{"formula": "NiP2O6 (nickel(II) metaphosphate)", "sg": "P-31m, #162", "case": "(11-20) facet, 6.7 Å film", "xc": "r²SCAN", "remark": "not the ground state", "net magnetic moment [μB per atom]": 0.22}
{"formula": "La2H5", "sg": "I41/amd", "case": "F substituting for H (14-fold site), 10% F", "xc": "revPBE", "density of states within about 0.4 eV of the Fermi level [states/eV per atom]": 0.175}
{"formula": "PtPdGeSi(100)", "sg": "Pmn2_1, #31", "case": "5.4 Å film", "xc": "PET-MAD-S 1.6 (machine-learned potential)", "surface energy [J/m²]": 1.38}
{"formula": "GeYSbTe4", "case": "substitutional As on the Te site (next to 3 Ge and 3 Sb) in a sheet, 1 in 16", "xc": "LDA", "calculated gap between filled and empty levels [eV]": 0.000}
{"formula": "Zr2CN", "sg": "R-3m, #166", "xc": "PBEsol", "density of states within about 0.4 eV of the Fermi level [states/eV per atom]": 0.248}
{"formula": "TiGeSi", "sg": "C2/c, #15", "xc": "PBE", "shortest distance between two atoms [Å]": 2.578}
{"formula": "rock-salt CsF", "sg": "Fm-3m", "case": "(110) surface, 12.6 Å film", "xc": "LDA", "calculated smallest direct gap [eV]": 4.524}
{"formula": "Al3Ga3As2Sb4", "sg": "C222, #21", "xc": "LDA", "volume [Å³ per atom]": 26.0}
{"formula": "Sb2Ge3O9", "case": "substitutional Si on the Ge site in a sheet, 1 in 6", "xc": "r²SCAN", "electron affinity [eV]": 1.97}
{"formula": "W2Mo5(001)", "sg": "C2/m, #12", "case": "10.3 Å film", "xc": "MACE-MPA-0 (machine-learned potential)", "surface energy [J/m²]": 3.37}
{"formula": "Pt2Al3", "sg": "P-3m1, #164", "case": "neutral antisite Pt on the Al sublattice (11-fold site), under -0.8% of biaxial strain in the (0001) plane, 45-atom cell", "xc": "PBE", "density of states within about 0.4 eV of the Fermi level [states/eV per atom]": 0.223}
{"formula": "ordered Hf0.5Ti0.5Ge0.5Si1.5", "sg": "C2, #5", "xc": "MACE-MPA-0 (machine-learned potential)", "remark": "without LO-TO splitting", "highest zone-center phonon frequency [cm⁻¹]": 317}
{"formula": "ZrTaC2(10-10)", "sg": "R-3m, #166", "case": "4.6 Å film", "xc": "PBE", "remark": "doubtful: it includes the strain energy of another functional's geometry", "surface energy [J/m²]": 3.80}
{"formula": "NiTe", "case": "(11-20) film, about 8 Å thick, with Se for the outermost Te", "xc": "PBEsol", "mean distance to the nearest neighbour [Å]": 2.440, "height between the outermost atoms [Å]": 5.676, "distance from a replaced site to the nearest atom of the rest of the film [Å]": 2.358}
{"formula": "PbSnSSe", "sg": "R3m", "case": "(11-20) surface, 12.6 Å film", "xc": "HSE06", "ionization potential [eV]": 4.97}
{"formula": "hcp elemental magnesium", "sg": "P6_3/mmc, #194", "xc": "AM05", "volume [Å³ per atom]": 22.6, "experimental value": "volume = 23.79 Å³/atom (diffraction)"}
{"formula": "HfSnTe4", "sg": "P2/m, #10", "xc": "LAK", "density of states within about 0.4 eV of the Fermi level [states/eV per atom]": 0.332}
{"formula": "MoSeS", "sg": "C2/m", "case": "sheet, 2 layers", "xc": "PBE+D3(BJ)", "cleavage energy [J/m²]": 0.56}
{"formula": "Ge3SSeTe", "sg": "P3m1, #156", "case": "substitutional In on the Ge site (next to 3 S and 3 Se), 1 in 12", "xc": "LAK", "remark": "doubtful: it includes the strain energy of another functional's geometry", "substitution energy [eV]": -0.69}
{"formula": "MgNi2O3(10-10)", "sg": "P-3m1, #164", "case": "5.1 Å film", "xc": "PW91", "remark": "doubtful: it includes the strain energy of another functional's geometry", "surface energy [J/m²]": 2.31}
{"formula": "RbAu3Se2", "sg": "P-3m1", "case": "Bi substituting for Se, 1 in 12", "xc": "PBE", "calculated widest gap near the Fermi level [eV]": 1.296, "calculated gap between filled and empty levels [eV]": 0.000}
{"formula": "Hf3TiTe8", "sg": "P2/m", "xc": "PBE+D3(BJ)", "volume [Å³ per atom]": 27.6}
{"formula": "Mn5O8", "sg": "C2/m, #12", "case": "neutral H interstitial, 26-atom cell", "xc": "r²SCAN", "remark": "doubtful: this method may have relaxed the cell to another structure than the given one", "net spin moment of the cell [μB]": 1, "largest spin moment on one atom [μB]": 3.806}
{"formula": "TiO2 (titanium(IV) oxide)", "sg": "Pnma, #62", "case": "substitutional Sn on the Ti site, 1 in 8", "xc": "PBE", "lattice constant b [Å]": 3.816, "mean distance from the doped site to its 5 nearest neighbours [Å]": 2.014}